DFT results

hcp Al, initial structure: hcp by PET-MAD-S 1.6 (machine-learned potential) → elastic stiffness coefficient c44 17.24 GPa, energy relative to the P63/mmc phase 24.28 meV/atom, Poisson's ratio (Hill) 0.343, speed of sound (longitudinal, polycrystalline) 6.714 km/s, transverse elastic wave velocity in the polycrystal 3.280 km/s, elastic-constant Debye temperature TD 435.3 K [lab value: Al (Fm-3m): longitudinal speed of sound 6260 m/s (from measured elastic properties); Al (fcc, Fm-3m): transverse speed of sound 3.13 km/s (resonant ultrasound spectroscopy), Debye temperature 428 K; Al (phase not stated): Poisson's ratio 0.34 (polycrystal, 73 K, annealed)]
CdZnSe₂ (space group P3m1) by Stillinger-Weber (force field) → elastic stiffness coefficient c44 24.49 GPa
Ba₃HfZrSnO₉ (space group Amm2) by PBE (remark: doubtful) → direction-averaged hole mass mh (harmonic mean) 1.159 m_0
MgRuP₂ (space group R3m), with the lattice vectors of CdRuP₂ by rSCAN (remark: doubtful: the average over energy may be far from the value at the Fermi level itself, and can even change the other way) → near-Fermi-level density of states (DOS, window half-width ≈ 0.2 eV) 0.826 states/eV per atom
TaTe₂ (space group P6₃/mmc) by PBE+D3(BJ) → cell volume per atom 25.3 A^3/atom [lab value: TaTe2 (C2/m): volume 26.32 Å³/atom (diffraction)]
RuNiGe₂ (space group P2₁) by r²SCAN (remark: doubtful) → near-Fermi-level density of states (DOS, window half-width ≈ 0.2 eV) 0.179 states/eV per atom
NbSeTe (space group P3m1), +0.75% biaxial strain in the (0001) plane by optB86b-vdW (remark: doubtful) → near-Fermi-level density of states (DOS, window half-width ≈ 0.4 eV) 0.754 states/eV per atom
HfZrO₄ (space group P4̄m2) by r²SCAN → cell volume per atom 11.1 A^3/atom
HfTi2VO8 (space group Imm2) by MACE-MPA-0 (machine-learned potential) → min. optical phonon freq. at Γ (imag. as negative) -98.52 cm^-1
MgTiO₃ (space group P4mm) by vdW-DF (remark: doubtful) → average electron effective mass 1.05 m_0
InGa4As5 (space group I-4) by PBEsol → elastic stiffness coefficient c33 102.2 GPa, elastic stiffness coefficient c44 50.09 GPa, Poisson's ratio (Hill) 0.255, empirically estimated Vickers hardness 5.886 GPa, speed of sound (longitudinal, polycrystalline) 4.689 km/s, transverse elastic wave velocity in the polycrystal 2.690 km/s
In₂NSb (space group Cm) by PBEsol → cell volume per atom 23.2 A^3/atom